Simulation summary

r²SCAN run on WMo₂ReS₈, two-dimensional (2D) nanosheet, uniaxially strained by -2% along a shortest lattice vector finished: lateral strain ε_lat (in-plane) = 0.710 %
HSE06+D3(BJ) run on C₁₂H₄Br₄O₂ (space group P2₁/c, no. 14) finished: lowest zone-center optical phonon frequency (negative if imaginary) = 32.12 1/cm
MGGAC run on FeNi₉Zn₂ (space group P4/mmm, no. 123), pressurized to 7.5 GPa finished: calculated VBM–CBM gap = 0.00 eV
HSE06 run on Pd₂SeS₃ (space group P2₁, no. 4), under biaxial strain of -2.4% in the (001) plane finished: calculated VBM–CBM gap = 1.26 eV
r²SCAN run on Na₂CuSbS₄ (space group Amm2, no. 38), under biaxial strain of +3% in the (001) plane, other dimensions fixed finished: half-trace of the in-plane stress tensor (compression negative) = 2.127 GPa
HSE06 run on Hf₅Fe₄Au (space group P4/mmm, no. 123), lattice parameters set to Ti₅Fe₄Au values finished: electronic DOS in a window of about ±0.2 eV centered on the Fermi energy = 0.299 states/eV per atom
HLE16 run on C4H5N3Se5 (space group P-1) (remark: doubtful) finished: direction-averaged hole mass m_h (harmonic mean) = 1.964 m_e
r²SCAN run on Zr₂PtNi (space group Amm2, no. 38) finished: electronic DOS in a window of about ±0.2 eV centered on the Fermi energy = 0.518 states/eV per atom, avg. Fermi velocity v_F = 3.910 10⁵ m/s
evGW0@r2SCAN run on RbKP6 (space group I422) finished: calculated VBM–CBM gap = 2.31 eV
HSE06 run on SrPdAl₃ (space group I4mm, no. 107) (remark: without LO-TO splitting) finished: ω_max(Γ) = 287 1/cm
PET-MAD-S 1.6 (machine-learned potential) run on CaYCu2Sn2 (space group P-3m1) finished: volume per atom = 22.6 Å³/atom
LDA run on RhGa₂ (space group P4/mmm, no. 123) finished: formation enthalpy = -0.46 eV atom⁻¹
LDA+SOC run on WNi₇ (space group I4/mmm, no. 139) finished: electronic DOS in a window of about ±0.2 eV centered on the Fermi energy = 1.039 states/eV per atom
optB88-vdW run on Nb₃MnFe₂ (space group P4/mmm, no. 123) (remark: doubtful) finished: electronic DOS in a window of about ±0.2 eV centered on the Fermi energy = 0.735 states/eV per atom, maximum atom-resolved spin moment = 1.168 μ_B
r²SCAN run on La₂Ni₂SnSiP₂ (space group P4mm, no. 99) finished: formation enthalpy = -0.94 eV atom⁻¹
mBEEF run on MnCo₄Al₂Ga (space group Pmmm, no. 47) (remark: doubtful: it includes the strain energy of another functional's geometry) finished: formation enthalpy = -0.50 eV atom⁻¹
r²SCAN run on HfRh₄In₂Si (space group P4/mmm, no. 123) finished: volume per atom = 15.6 Å³/atom
PET-OMat-S (machine-learned potential) run on Pb₃SeTe₂ (space group P3̄m1, no. 164) (remark: without LO-TO splitting) finished: ω_max(Γ) = 125 1/cm
LDA run on Hg3GeO4 (space group P1), -0.75% biaxial strain in the (100) plane finished: average electron effective mass = 0.58 m_e
r²SCAN run on In2Se (space group C2/m), on the lattice of In2Te (remark: doubtful) finished: electronic DOS in a window of about ±0.2 eV centered on the Fermi energy = 0.198 states/eV per atom
PBEsol+DMFT run on NbCu7 (space group Fm-3m) finished: long-time d-shell moment in the paramagnet (maximum over sites) = 1.074 μ_B, largest instantaneous d-shell moment m_inst = 2.032 μ_B
rev-vdW-DF2 run on NbVI₆ (space group P3̄1m, no. 162), uniaxially strained by +1.5% along [112̄0] finished: electronic DOS in a window of about ±0.2 eV centered on the Fermi energy = 0.909 states/eV per atom, spin polarization near the Fermi level = 6.98 %, maximum atom-resolved spin moment = 2.165 μ_B, energy difference ΔE with respect to the unstrained lattice = 0.492 meV atom⁻¹, σ (uniaxial, tension positive) = 0.317 GPa
LDA run on Y₂SO₆ (space group I4̄2m, no. 121) (remark: doubtful: it includes the strain energy of another functional's geometry) finished: formation enthalpy = -3.09 eV atom⁻¹
HSE06 run on YAu₃B₂ (space group P6/mmm, no. 191) finished: electronic DOS in a window of about ±0.2 eV centered on the Fermi energy = 0.406 states/eV per atom
HSE06 run on Pb4Ga4GeS12 (space group P-421c) finished: volume per atom = 24.6 Å³/atom [experiment: volume = 23.43 Å³/atom (293 K, diffraction)]
PBEsol+DMFT run on Y₄Co₃Pt (space group P4/mmm, no. 123) finished: calculated VBM–CBM gap = 0.00 eV
HSE06+D3 run on carbon disulphide (CS₂) (space group P4₂/mnm, no. 136) finished: a-axis length = 5.446 angstrom, lattice parameter c = 6.277 angstrom, ρ_calc = 1.358 g/cm³, average nearest-neighbor distance = 1.542 angstrom, shortest C–X distance (X in the first shell) = 1.542 angstrom, distance from carbon to the furthest atom in its first coordination sphere = 1.542 angstrom [experiment: CS2 (Cmce): density = 1.554 g/cm³]
PBEsol+DMFT run on CaCo₅ (space group P6/mmm, no. 191) finished: long-time d-shell moment in the paramagnet (maximum over sites) = 0.934 μ_B, largest instantaneous d-shell moment m_inst = 1.598 μ_B, ratio of the quasiparticle effective mass to the band mass = 2.644
PBEsol run on CrPt₄RhP (space group P4/mmm, no. 123) finished: ρ_calc = 15.80 g/cm³, average nearest-neighbor distance = 2.513 angstrom, a-axis length = 3.863 angstrom, lattice parameter c = 6.804 angstrom, average nearest-neighbor distance at the 12-coordinate Rh site = 2.733 angstrom
SevenNet-l3i5 (machine-learned potential) run on NbVNi₈ (space group Pmmm, no. 47) (remark: without LO-TO splitting) finished: ω_max(Γ) = 264 1/cm
SevenNet-l3i5 (machine-learned potential) run on Ir₂Te (space group P6₃/mmc, no. 194) (remark: without LO-TO splitting) finished: ω_max(Γ) = 178 1/cm
HLE16 run on RbKTiCl₆ (space group I4̄, no. 82), lattice parameters set to RbKZrCl₆ values (remark: doubtful) finished: direction-averaged hole mass m_h (harmonic mean) = 4.477 m_e